Computed values

We ran PET-OMat-S (machine-learned potential) on In$_2$Ag$_3$Ge$_2$ [#12] (remark: doubtful) and found that its heat of formation is 0.12 eV atom⁻¹.
We ran PBE on InAgO [P-42m] and found that its heat of formation is -0.24 eV atom⁻¹.
We ran vdW-DF on VOS [#31] (remark: doubtful: it includes the strain energy of another functional's geometry) and found that its heat of formation is -1.62 eV atom⁻¹.
When LuNiP [#194] is calculated with PBE, the heat of formation is -1.22 eV atom⁻¹.
We ran PBEsol on ilmenite-type LiNbO3 [R-3] (remark: doubtful: it includes the strain energy of another functional's geometry) and found that its heat of formation is -2.53 eV atom⁻¹. Experiment gives LiNbO3 (rhombohedral, R3c) a formation enthalpy of -1342 kJ/mol (powder, 298 K, oxide melt solution calorimetry with thermochemical cycle).
We ran PBE on SnGeC$_{14}$ [#111] and found that its heat of formation is 1.02 eV atom⁻¹.
We ran r2SCAN on CoNi3Si4 [R3] and found that its heat of formation is -0.42 eV atom⁻¹.
When MoNbVSi$_6$ [#3] is calculated with PBE, the heat of formation is -0.49 eV atom⁻¹.
We ran PET-OMAD-S (machine-learned potential) on CuAu-ordered Ga$_2$PAs [#115] and found that its heat of formation is -0.35 eV atom⁻¹.
When CuSbSe$_2$ [#156] is calculated with PBEsol, the heat of formation is 0.01 eV atom⁻¹. When CuSbSe2 (Pnma) is measured, the formation enthalpy is -98.5 kJ/mol, or -0.255 eV/atom (298 K, EMF).
When Ge$_3$Si [#160] is calculated with MACE-MPA-0 (machine-learned potential), the heat of formation is 0.01 eV atom⁻¹.
When AlBAs$_2$ [#187] is calculated with PET-MAD-S 1.6+D3(BJ) (machine-learned potential) (remark: doubtful: it relaxed to a cell whose proportions differ from the given one's by over 8%), the heat of formation is 0.52 eV atom⁻¹.
When CoPtNi [#156] is calculated with MACE-MPA-0 (machine-learned potential), the heat of formation is 0.00 eV atom⁻¹.
When GeC$_2$O$_6$ [#5] is calculated with MACE-MPA-0 (machine-learned potential), the heat of formation is -1.25 eV atom⁻¹.
When Ti$_4$WN$_5$ [#71] is calculated with PBEsol, the heat of formation is -1.60 eV atom⁻¹.
We ran TPSS on BaSrRu2O6 [Imm2] (remark: doubtful: it includes the strain energy of another functional's geometry) and found that its heat of formation is -1.80 eV atom⁻¹.
When HgCl [#225] is calculated with r2SCAN+D3(BJ) (remark: doubtful), the heat of formation is -0.33 eV atom⁻¹. Experiment gives Hg2Cl2 (calomel, I4/mmm) a formation enthalpy of -264.9 kJ/mol (298.15 K).
We ran PBE+U on Mg$_2$NiAlO$_5$ [#46] and found that its heat of formation is -2.49 eV atom⁻¹.
When B2NAs [R3m] is calculated with rSCAN (remark: doubtful: it includes the strain energy of another functional's geometry), the heat of formation is 0.08 eV atom⁻¹.
We ran PET-OMAD-S (machine-learned potential) on InAl$_5$N$_3$P$_3$ [#156] and found that its heat of formation is -0.53 eV atom⁻¹.
We ran SevenNet-l3i5 (machine-learned potential) on Sc$_2$AlBN$_4$ [#6] and found that its heat of formation is -1.25 eV atom⁻¹.
We ran r2SCAN on LuO$_2$ [#129] and found that its heat of formation is -2.93 eV atom⁻¹.
When CaCuGaP$_2$ [#119] is calculated with WC, the heat of formation is -0.53 eV atom⁻¹.
When GeBi$_2$Te$_4$ [#119] is calculated with r2SCAN (remark: doubtful: it includes the strain energy of another functional's geometry), the heat of formation is -0.05 eV atom⁻¹. Experimentally, GeBi2Te4 (alloy, R-3m) has a formation enthalpy of -114 kJ/mol (quantitative DTA).